Calculated properties

[r2SCAN+D3(BJ)] MgAgCl₃ (space group R3̄, #148) (remark: without LO-TO splitting): highest optical phonon frequency at Γ = 299 cm^-1
[LDA] monteponite (CdO), uniaxial [001] strain of -0.8% (remark: without LO-TO splitting): highest optical phonon frequency at Γ = 312 cm^-1 [measured: unstrained CdO (rocksalt, Fm-3m): highest zone-centre phonon 262 cm⁻¹ (infrared measurements)]
[PBEsol] Pd₅ZnSe (space group P4/mmm, #123) (remark: without LO-TO splitting): highest optical phonon frequency at Γ = 231 cm^-1
[PET-OMat-S (machine-learned potential)] NiPt2Au9 (space group C2/m), +3% biaxial strain in the (001) plane (remark: without LO-TO splitting): highest optical phonon frequency at Γ = 180 cm^-1
[r²SCAN] MgY3C (space group Pm-3m) (remark: without LO-TO splitting): highest optical phonon frequency at Γ = 252 cm^-1
[LDA+U] PtHgF₆ (space group R3̄, #148) (remark: without LO-TO splitting): highest optical phonon frequency at Γ = 606 cm^-1
[PBEsol] Ta₂Ni₄Al₃Ga₃ (space group I4/mmm, #139) (remark: without LO-TO splitting): highest optical phonon frequency at Γ = 329 cm^-1
[LDA] HfTaZnGa (space group I4̄m2, #119) (remark: without LO-TO splitting): highest optical phonon frequency at Γ = 229 cm^-1
[SevenNet-0 (machine-learned potential)] Nb₂W₃Co₄ (space group P3̄m1, #164) (remark: without LO-TO splitting): highest optical phonon frequency at Γ = 248 cm^-1
[PET-MAD-S 1.6 (machine-learned potential)] PbMg₂ZnSeTe₃ (space group Amm2, #38) (remark: without LO-TO splitting): highest optical phonon frequency at Γ = 223 cm^-1
[PET-OMat-S (machine-learned potential)] Lu₄P₃Sb (space group Cmmm, #65) (remark: without LO-TO splitting): highest optical phonon frequency at Γ = 296 cm^-1
[PBEsol] Hf₃VC₄ (space group Pmmm, #47) (remark: without LO-TO splitting): highest optical phonon frequency at Γ = 717 cm^-1
[PBEsol] Pb₂Cd₂S₃Te (space group Pm, #6), uniaxial [010] strain of +3% (remark: without LO-TO splitting): highest optical phonon frequency at Γ = 289 cm^-1
[MACE-MPA-0 (machine-learned potential)] In₃Ga₂P₄Sb (space group Cm, #8), +1.5% [100]/[010] shear strain (remark: without LO-TO splitting): highest optical phonon frequency at Γ = 335 cm^-1
[PET-OMat-S (machine-learned potential)] TiNbMn2 (space group P4/mmm) (remark: without LO-TO splitting): highest optical phonon frequency at Γ = 318 cm^-1
[HSE06] SrZrPd2 (space group P4/mmm), -1.5% biaxial strain in the (001) plane (remark: without LO-TO splitting): highest optical phonon frequency at Γ = 178 cm^-1
[r²SCAN] Cs₂SrMg₂S₄ (space group C2/m, #12), (001) biaxial strain, ε = -0.8% (remark: without LO-TO splitting): highest optical phonon frequency at Γ = 395 cm^-1
[PET-OMAD-S (machine-learned potential)] MgCd₂ZnSe₄ (space group P4̄2m, #111) (remark: without LO-TO splitting): highest optical phonon frequency at Γ = 280 cm^-1
[HSE06] BaSbO₃ (space group R3̄, #148) (remark: without LO-TO splitting): highest optical phonon frequency at Γ = 646 cm^-1 [measured: BaSbO3 (breathing-distorted cubic perovskite, Fm-3m): highest zone-centre phonon 672 cm⁻¹ (powder, Raman scattering)]
[HSE06] Mg₂HgZn₅Te₈ (space group P3m1, #156) (remark: without LO-TO splitting): highest optical phonon frequency at Γ = 292 cm^-1
[PET-OMat-S (machine-learned potential)] Cs3TaO2S2 (space group Imm2) (remark: without LO-TO splitting): highest optical phonon frequency at Γ = 806 cm^-1
[BEEF-vdW] TaIrPtZn (space group I4̄m2, #119) (remark: without LO-TO splitting): highest optical phonon frequency at Γ = 192 cm^-1
[SevenNet-0 (machine-learned potential)] Sc4Al3GaO12 (space group P-1) (remark: without LO-TO splitting): highest optical phonon frequency at Γ = 686 cm^-1
[PET-OMAD-S (machine-learned potential)] Pd₂AuZn₃ (space group P4/mmm, #123), (001) biaxial strain, ε = +1% (remark: without LO-TO splitting): highest optical phonon frequency at Γ = 201 cm^-1
[r²SCAN] CuNbO₃ (space group C2/m, #12), (001) biaxial strain, ε = +1.6% (remark: without LO-TO splitting): highest optical phonon frequency at Γ = 888 cm^-1
[r²SCAN] Na2SnGeCl6 (space group R3), -1% uniaxial strain along [1-100] (remark: without LO-TO splitting): highest optical phonon frequency at Γ = 295 cm^-1
[LDA] HgAlSBr (space group P3m1, #156), with the lattice vectors of HgAlSCl (remark: without LO-TO splitting): highest optical phonon frequency at Γ = 523 cm^-1
[SevenNet-l3i5 (machine-learned potential)] Cr3Al (space group Fm-3m) (remark: without LO-TO splitting): highest optical phonon frequency at Γ = 311 cm^-1
[PET-OMat-S (machine-learned potential)] D022 VNi₃, +1.12% [100]/[001] shear strain (remark: without LO-TO splitting): highest optical phonon frequency at Γ = 268 cm^-1
[vdW-DF2] Na₂MgSiTe₄ (space group I4̄2m, #121), with the lattice vectors of Na₂MgSiSe₄ (remark: without LO-TO splitting): highest optical phonon frequency at Γ = 360 cm^-1
[r2SCAN+D3(BJ)] H4SnNCl3 (space group R3), at 4.5 GPa (remark: without LO-TO splitting): highest optical phonon frequency at Γ = 3422 cm^-1
[PBEsol] MgNiTh₂N₄ (space group Pmm2, #25), +3% [001]/[100] shear strain (remark: without LO-TO splitting): highest optical phonon frequency at Γ = 611 cm^-1